## c-BAs
RPBE results
highest phonon at Γ with LO-TO splitting: 672 cm⁻¹
LO phonon at Γ: 672 cm⁻¹
experiment: zone-centre LO phonon 714 cm⁻¹ (zinc blende, Raman scattering)

## MgAgAs-type ErPdSb
revPBE+D3 results
volume: 22.3 Å³/atom

## wurtzite-derived BeSiN2
PBE0 results
theoretical band gap: 7.25 eV

## ThOS (P4/nmm, tetragonal)
PBE0 results
theoretical least direct gap: 2.69 eV
experiment: band gap 2.22 eV (single crystal, single-crystal optical absorption)

## MnP-type PtSi
DFT (PBEsol) results
lattice constant a: 5.588 Å
lattice constant b: 3.603 Å
experiment: a = 5.61, b = 3.6, c = 5.95 Å (powder, X-ray diffraction, on the paper's own axes)

## rock-salt NaBr (Fm-3m, cubic)
revPBE+D3 results
electronic permittivity: 2.86
experiment: electronic permittivity 2.62 (NaCl structure, square of refractive index)

## stibnite Sb2S3 (Pnma, orthorhombic)
DFT (PBEsol) results
volume: 23.7 Å³/atom
experiment: volume 24.41 Å³/atom (diffraction)

## CsGeI3 (R3m, rhombohedral)
revTPSS results
lattice constant a: 8.421 Å
lattice constant c: 10.685 Å
experiment: a = 8.358, c = 10.61 Å (293 K, diffraction)